Simulation summary

[r2SCAN meta-GGA] Na2YbHfF8 [I-4]: net spin moment = 0.00 μ_B/atom
[HSE06 hybrid DFT] LiCrO₂ [Fd3̄m]: largest atomic magnetic moment = 2.43 μB, magnetic polarization J = 0.00 T, E(lowest non-FM order) − E(FM) = -49 meV per magnetic atom; vs experiment: LiCrO2 (R-3m): ordered moment 2.68 μB (for Cr, give or take 0.13)
[r2SCAN meta-GGA] YCuGa [Pnma]: volume = 18.8 Å^3/atom
[r2SCAN+U] CaCoTc₂O₆ [R3]: ΔH_f = -1.98 eV per atom
[HSEsol] Rb₂SbCl₆ [I4₁/amd]: volume = 29.7 Å^3/atom; vs experiment: Rb2SbCl6 (Fm-3m): volume 28.96 Å³/atom (293 K, diffraction)
[r2SCAN+D4] LiPt₂O₃(OH)₃ [Cm]: net spin moment = 0.00 μ_B/atom
[r2SCAN meta-GGA] Zr3Rh2PtSn3 [P-62m]: volume = 19.4 Å^3/atom
[DFT (PBE)] CrCu2 [Fd-3m]: ΔH_f = 0.24 eV per atom
[r2SCAN0] Li₂BeF₄ [Pbam]: net spin moment = 0.00 μ_B/atom
[r2SCAN meta-GGA] RhPdPtSi [C2/m], NSP calculation: bulk modulus B_0 = 213 GPa
[r2SCAN meta-GGA] Nb₂Co₃Si Laves phase: ΔH_f = -0.35 eV per atom
[PBEsol+DMFT at 600 K with J = 0.8 eV and a fixed double counting] AlB2-type CrB₂, j: 0.8, double counting: fixed, kelvin: 600: spectral weight on magnetic ions normalised to the total at the poorer edge of the DMFT energy gap, assigned 0 if there is no gap or a broad band sets it = 0.0 %